First-principles data

| Formula | Space group | Case | Theory | Remark | Result | measured |
|---|---|---|---|---|---|---|
| ordered Hg₀.₅Cd₀.₅Se₀.₅Te₀.₅ | R3m | - | PBEsol0 | - | calculated smallest direct gap 0.639 eV | - |
| MgCu2SiS4 | Pmn21 | - | hybrid DFT (HSE06) | - | calculated smallest direct gap 3.098 eV | band gap = 3.2 eV (powder, UV/Vis/NIR diffuse reflectance) |
| C₁₄H₁₀N₄O₄ | P1̄ | at 1 GPa | r2SCAN+D3(BJ)-ATM | - | calculated smallest direct gap 2.800 eV | - |
| AlIn₂YN₄ | P4/mmm | - | AK13 | - | calculated smallest direct gap 0.874 eV | - |
| In₂Sr₃O₆ | I4/mmm | - | hybrid DFT (HSE06) | - | calculated smallest direct gap 3.123 eV | - |
| B₄NP₂As | P3m1 | at 7.5 GPa | r2SCAN0 | doubtful | calculated smallest direct gap 1.468 eV | - |
| powellite (calcium molybdate) | - | +6.75% shear strain between [110] and [001] | hybrid DFT (HSE06) | - | calculated smallest direct gap 5.037 eV; energy relative to the unstrained cell 6.360 meV/atom; shear stress 2.259 GPa | unstrained CaMoO4 (tetragonal scheelite, I41/a): band gap = 4.5 eV (single crystal, optical absorption) |
| Ba3Sr2CaO6 | C2 | - | hybrid DFT (HSE06) | - | calculated smallest direct gap 3.973 eV | - |
| Be₂Cd₃Se₅ | Imm2 | - | PBEsol+D3(BJ) | - | calculated smallest direct gap 1.112 eV | - |
| BaB₂O₃F₂ | P31m | - | SCAN+rVV10 | - | calculated smallest direct gap 8.050 eV | - |
| ZrGeSi4N8 | I-4 | - | hybrid DFT (HSE06) | - | calculated smallest direct gap 4.013 eV | - |
| Ga₅InTe₃Se₃ | Cm | +1% biaxial strain in the (001) plane, other dimensions held | rev-vdW-DF2 | - | calculated smallest direct gap 0.676 eV | - |
| MoF₆ (molybdenum hexafluoride) | P3̄1m | at 0.5 GPa | HSE06+D3 | - | calculated smallest direct gap 6.078 eV | - |
| Ge₂In₂S₅ | P3̄m1 | - | OFR2 | - | calculated smallest direct gap 0.796 eV | - |
| C₃S₈ | P1̄ | - | HSE06+D3 | - | calculated smallest direct gap 2.775 eV; hole mass (harmonic mean over directions) 1.860 m_e | - |
| BiBaSe₂F | P4/nmm | - | hybrid DFT (HSE06) | - | calculated smallest direct gap 1.059 eV; median energy of the optical transitions 2.481 eV | - |
| MoO3-II | P21/m | +1.5% shear strain between [100] and [010] | hybrid DFT (HSE06) | - | calculated smallest direct gap 4.134 eV; median energy of the optical transitions 7.121 eV | MoO3 (orthorhombic alpha-MoO3, Pnma): smallest direct gap = 3.2 eV (nanostructure, diffuse reflectance spectroscopy) |
| cubic Pb2ScTaO6 | Fm-3m | - | MS2 | - | calculated smallest direct gap 2.569 eV | - |
| C₁₅H₁₀O₂ | P1̄ | at 4.5 GPa | r2SCAN0 | - | calculated smallest direct gap 2.856 eV | - |
| HfAg₂Se₃ | Cmc2₁ | - | revM11 | - | calculated smallest direct gap 5.820 eV | - |
| C2H8FN4O4P | Cc | - | r2SCAN+D3(BJ) | - | calculated smallest direct gap 5.586 eV | - |
| half-Heusler TiPtGe | F-43m | +1.2% biaxial strain in the (110) plane | DFT (LDA) | - | calculated smallest direct gap 1.595 eV | - |
| ordered SnCdTe₀.₇₅Se₁.₂₅ | Cmm2 | - | DFT (LDA) | - | calculated smallest direct gap 0.679 eV | - |
| C14H14Cl2HgN2O | P-1 | at 3 GPa | DFT (r2SCAN) | - | calculated smallest direct gap 2.319 eV | - |
| Cd2Al2Se3Te2 | P-3m1 | -1.5% biaxial strain in the (0001) plane | r2SCAN0 | - | calculated smallest direct gap 2.793 eV | - |
| C2N2O6S2 | C2/c | at 4.5 GPa | HSE06+D3(BJ) | - | calculated smallest direct gap 5.305 eV | - |
| BiTe₂Cl₄ | P1̄ | - | HSE06+D3 | - | calculated smallest direct gap 1.829 eV | - |
| VRbN₂ | Fd3̄m | - | hybrid DFT (HSE06) | - | calculated smallest direct gap 1.303 eV; shear modulus (Hill average) 44.28 GPa; Young's modulus (Hill average) 118.2 GPa; elastic constant C11 156.5 GPa; elastic constant C12 101.0 GPa; elastic constant C44 60.50 GPa | - |
| Ga₆InAs₆Sb | R3m | at 2 GPa | hybrid DFT (HSE06) | - | calculated smallest direct gap 0.521 eV | - |
| rock-salt scandium nitride | Fm3̄m | +1.5% biaxial strain in the (110) plane | HSE12 | - | calculated smallest direct gap 2.284 eV; energy relative to the unstrained cell 7.819 meV/atom; mean in-plane stress, positive in tension 7.407 GPa | unstrained ScN (rock-salt, Fm-3m): smallest direct gap = 2.1 eV |
| Ga2P2SnO8 | P-3 | - | hybrid DFT (HSE06) | - | calculated smallest direct gap 4.684 eV | - |
| Al₇P₂As₃Sb₂ | Cm | - | DFT (r2SCAN) | - | calculated smallest direct gap 0.983 eV | - |